compound	symmetry	system	method	remark	result	lab value
ordered Y₂TiSn₀.₇₅Ge₀.₂₅O₇	No. 10	-	r²SCANh	-	computed band gap Eg 4.32 eV	-
Sn₂O₃	No. 14	-	HSE06	-	formation energy -1.51 eV/atom	-
SnTm₄Se₃	No. 139	neutral selenium vacancy	r²SCAN	4f moments left out	ΔM_tot per vacancy 0.00 μB	-
Sn₂Te₅	No. 12	-	HSE06	-	computed band gap Eg 0.74 eV	-
CaC2-type BaO₂	-	-	PBE0	-	cell volume per atom 16.5 Å³/atom	volume 16.52 Å³/atom (diffraction)
Sn₂Ag₇Li₃	No. 69	-	r²SCAN	-	formation energy -0.17 eV/atom	-
FeCo4Ni4	I4/mmm	-	r²SCAN	-	shear modulus G 83 GPa; E-modulus 222 GPa	-
HfTa3Si2	Fmm2	(111) surface	r²SCAN	-	surface energy 2.61 J m⁻²	-
GaCd₂CuSe₄	No. 121	-	DD-RSH-CAM with spin-orbit coupling	-	computed difference between the lowest direct and fundamental band gaps (E_dir − Eg) in DD-RSH-CAM 0.00 eV	-
InZnON	No. 29	-	HSE06	-	K_HSE06 137 GPa; shear modulus (HSE06) 52 GPa; modulus of elasticity (HSE06) 137 GPa	-
Ru₂ZnO₆	No. 150	-	r²SCAN	-	formation energy -1.15 eV/atom	-
Fe₂P₂O₇	No. 14	-	r²SCAN+U	-	mass per unit volume 3.89 g/cc; energy relative to the most stable decomposition products -19 meV per atom	-